DFT results

[r2SCAN] strontium bismuth niobium oxide Sr₂BiNbO₆ (R3): average volume per atom = 15 Å³/atom
[r²SCAN, of the electrons alone] sodium actinium titanium oxide NaAcTi₂O₆ (Amm2): refraction index = 2.343, linear birefringence = 0.019
[r²SCAN+rVV10] ordered LuW₀.₅Mo₀.₅N₃ (Pc): lowest optical phonon frequency at Γ = 70 1/cm, highest zone-centre phonon wavenumber with the longitudinal-optical (LO) correction = 948 1/cm
[r2SCAN] MgZn(SeCN)4 (R3): heat of formation = 0.1 eV/atom
[r²SCAN+rVV10] lithium iodide LiI (P6₃mc): average volume per atom = 32 Å³/atom; vs lab value: LiI (Fm-3m): volume 27.00 Å³/atom (diffraction)
[r2SCAN] tantalum nickel phosphide TaNiP (Pnma): mass per unit volume = 11.76 g cm⁻³, E_hull (compound itself excluded from the hull) = 0 meV atom⁻¹, cohesive energy = 6.14 eV/atom, N(EF) = 0.13 per eV per atom
[HSE06] barium tungsten oxide Ba₃WO₆ (P2₁/c): average volume per atom = 17 Å³/atom
[r2SCAN] sodium lutetium fluoride NaLuF₄ (Cmc2₁): mass per unit volume = 4.54 g cm⁻³, cohesive energy = 5.31 eV/atom
[r²SCAN+rVV10] palladium scandium telluride Pd₃Sc₂Te₃ (Imm2) (remark: without LO-TO splitting): highest-frequency Γ mode without LO–TO splitting = 241 1/cm
[r²SCAN+rVV10] sodium silver telluride NaAgTe (Pnma): net magnetization = 0.0 μ_B/atom
[r2SCAN] YCo₂B₂N (I4/mmm): mass per unit volume = 6.55 g cm⁻³, cohesive energy = 5.90 eV/atom, N(EF) = 0.209 per eV per atom
[r²SCAN, averaged at 300 K] Sb₂O₃ (Iba2): mean hole effective mass mh* = 1.20 m0
[r2SCAN] K₂Li₂SiSe₄ (Ibam): heat of formation = -1.2 eV/atom
[PBEsol] L10 TiHg (P4/mmm): heat of formation = -0.1 eV/atom
[r²SCAN, from the Fermi surface] intermetallic Y₃Pt₂ (R3̄): average Drude plasma frequency = 1.82 eV
[r2SCAN] intermetallic Ti₃Nb₃HgIn (P4mm): net magnetization = 0.0 μ_B/atom